tetragonal Mg3TiCo2Rh2 (P-4m2) by DFT (PBEsol) → volume 13.7 Å³ per atom
monoclinic ordered La2Si0.5Ge0.5Br2 (P2/m) by r2SCAN+D3(BJ) → volume 33.4 Å³ per atom
SrPb3Cu2O4F4 (Amm2) by DFT (PBEsol) → volume 14.7 Å³ per atom
hexagonal BaIrO3 (P6_3mc) by r2SCAN+D3(BJ) → volume 14.5 Å³ per atom; vs experiment: BaIrO3 (Pm-3m): volume = 13.79 Å³/atom (diffraction)
tetragonal Sc2AlSi2 (P4/mbm) by DFT (PBEsol) → volume 17.0 Å³ per atom
ThCr2Si2-type BaRu2As2 by DFT (PBEsol) → volume 20.7 Å³ per atom
Sc5As4S (Immm) by MACE-MPA-0 (machine-learned potential) → volume 20.1 Å³ per atom
trigonal ordered Sn0.25Si0.75O2 (P3m1) by rigid-ion Morse (force field) → volume 19.6 Å³ per atom
tetragonal MoRh5Ga4 (P4/mmm) by DFT (r2SCAN) → volume 13.7 Å³ per atom
orthorhombic ScAgSe2 (P2_12_12_1) by DFT (r2SCAN) → volume 22.3 Å³ per atom
monoclinic Y2Cu3Al2 (C2/m) by DFT (r2SCAN) → volume 18.2 Å³ per atom
orthorhombic Cu2BiSbS2F4 (Amm2) by vdW-DF-cx (remark: doubtful: it relaxed to a cell whose proportions differ from the given one's by over 8%) → volume 16.8 Å³ per atom
hexagonal SrMgAl4 (P6/mmm) by vdW-DF2 → volume 23.5 Å³ per atom
tetragonal Pd4Cu5 (I4/mmm) by WC → volume 12.9 Å³ per atom
orthorhombic Hf6VZn5 (Cmmm) by SevenNet-0 (machine-learned potential) → volume 17.9 Å³ per atom
TaRhAl2 (P4/mmm) by DFT (PBEsol) → volume 14.7 Å³ per atom